Computed values

Experiment gives In0.5Al0.5P (zincblende random alloy, F-43m) a smallest direct gap of 2.6 eV (film, low-temperature optical absorption).
Task: estimate the HSE06@PBE result for InAlP2 [P3m1].
Answer: calculated band gap 2.2 eV

In the lab, unstrained CaTiO3 (orthorhombic perovskite, Pnma) shows a band gap of 3.5 eV.
Q: What does revPBE give for orthorhombic CaTiO3 [Pnma] (on the lattice of CaMnO3)?
A: The calculated band gap is 2.5 eV.

Task: estimate the LDA (VWN) result for tetragonal Hf4ZrC5 [I4/mmm] (+0.75% biaxial strain in the (001) plane).
Answer: calculated band gap 0.0 eV

Experiment gives unstrained MoN (hexagonal, ordered, P63mc) a band gap of 0 eV (a metal, no gap).
Q: What does DFT (PBE) give for δ1-MoN (-3% biaxial strain in the (10-10) plane)?
A: The calculated band gap is 0.0 eV.